Calculations on Hf3Ta2NbC6 (space group C2/m, #12) (+1% biaxial strain in the (001) plane) with GGA-PBE yield a volume of 12.0 Å³ per atom.

Calculations on Zn2HfSnO6 (space group R3) with optB88-vdW (remark: doubtful) yield a harmonic average of the effective mass of holes over crystal directions of 4.325 m0.

With PET-OMat-S (machine-learned potential), we obtain for TiPd3Al2 (space group P-3m1) a K0 of 148 GPa.

Calculations on TaWCo6 (space group P-6m2) (+1% biaxial strain in the (10-10) plane) with EAM (force field) yield a total energy per atom referenced to zero strain of -1.593 meV/atom and a mean in-plane stress σ∥ (positive = tensile) of -0.397 GPa.

With WC, we obtain for CaMnFeP2 (space group I-4m2) (+2% biaxial strain in the (001) plane, other dimensions held) a near-Fermi-level density of states (DOS, window half-width ≈ 0.2 eV) of 0.829 states/eV per atom, a total energy per atom referenced to zero strain of 11.95 meV/atom and a mean in-plane stress σ∥ (positive = tensile) of 6.494 GPa.

Calculations on GeSi3O8 (space group C2, #5) (at 4 GPa) with SevenNet-l3i5 (machine-learned potential) (remark: without LO-TO splitting) yield an ω_max(Γ) of 1108 cm⁻¹.

Calculations on SnSi3CGe3 (space group Cm) (-1.5% biaxial strain in the (001) plane) with GGA-PBE yield a total energy per atom referenced to zero strain of 4.194 meV/atom and a mean in-plane stress σ∥ (positive = tensile) of -2.295 GPa.

Calculations on MgSnN2 (space group R3m, #160) (on the lattice of MgGeN2) with PET-MAD-S 1.6 (machine-learned potential) (remark: without LO-TO splitting) yield an ω_max(Γ) of 806 cm⁻¹.

With GGA-PBEsol, we obtain for CdZnTe2 (space group P3m1) (+0.75% uniaxial strain along [11-20]) a total energy per atom referenced to zero strain of 0.231 meV/atom and a uniaxial stress (tension positive) of 0.358 GPa.

Calculations on TiPtS4 (space group P2/m) (at 3 GPa) with PBE+rVV10L (remark: doubtful: the k-points may have missed a band edge, or a crossing of bands) yield a calculated lowest direct bandgap of 0.233 eV.

Calculations on CrSnF6 (space group R-3, #148) (on the lattice of CuSnF6) with GGA-PBE yield a mean NN distance of 1.969 Å and an average Cr-site bond length (6 nearest neighbors) of 1.946 Å.

Calculations on MgCo2O3 (space group Imm2, #44) with GGA-PBE (remark: not the ground state) yield a volume of 11.9 Å³ per atom.

With revPBE, we obtain for L12 Fe3Ga a ΔEf of -0.13 eV atom⁻¹.

In the lab, MnFe2Si (Fm-3m) shows a = 5.663 Å (L21, 298 K). With GGA-PBEsol, we obtain for MnFe2Si (space group Fm-3m) a lattice parameter a of 5.520 Å, a D_calc of 7.688 g cm⁻³, a mean NN distance of 2.390 Å, a minimum first-shell distance around Si of 2.390 Å and a distance from silicon to the furthest atom in its first coordination sphere of 2.390 Å.

With LDA, we obtain for In6WO12 (space group R-3, #148) (+3% biaxial strain in the (0001) plane) an electron band mass of 0.24 m0.

Calculations on Al3NSb2 (space group P3m1, #156) (-1.2% biaxial strain in the (0001) plane) with GGA-PBE yield a perpendicular strain ε⊥ along the (0001) normal of 0.768 %.

Calculations on CuIn5S4Se4 (space group Cmm2, #35) (-4.5% uniaxial strain along [010], other dimensions held) with GGA-PBE yield a total energy per atom referenced to zero strain of 10.71 meV/atom and a uniaxial stress (tension positive) of -2.796 GPa.

Calculations on Mo4InS8 (space group F-43m, #216) with GGA-PBEsol yield a ΔEf of -0.84 eV atom⁻¹.

In experiments on unstrained SnS (orthorhombic (GeS-type, Pnma)), the band gap is 1.16 eV (single crystal, 20 K, x-polarised optical absorption). With GW (G0W0 from PBE), we obtain for SnS (space group Pnma) (-1% uniaxial strain along [001]) a calculated band gap of 0.83 eV.

Calculations on TaMoN (space group R3m, #160) with PW91 yield a near-Fermi-level density of states (DOS, window half-width ≈ 0.2 eV) of 0.626 states/eV per atom and a mean Fermi velocity ⟨vF⟩ of 3.809 10⁵ m/s.

Calculations on Ga4TeSeS2 (space group P3m1, #156) (+0.5% biaxial strain in the (0001) plane) with rVV10 yield a calculated lowest direct bandgap of 0.160 eV.

Calculations on MoWS4 (space group P-6m2, #187) (at 1 GPa) with PBE+D3(BJ) yield a volume of 17.0 Å³ per atom.

With GGA-PBEsol, we obtain for Cu4In3GaO8 (space group P2/m, #10) (+3% uniaxial strain along [100], other dimensions held) a total energy per atom referenced to zero strain of 6.165 meV/atom and a uniaxial stress (tension positive) of 5.308 GPa.

When HfSiO4 (amorphous) is measured, the band gap is 6.0 eV. Calculations on HfSiO4 (space group Cmmm, #65) with HSE06@PBE yield a calculated band gap of 3.82 eV.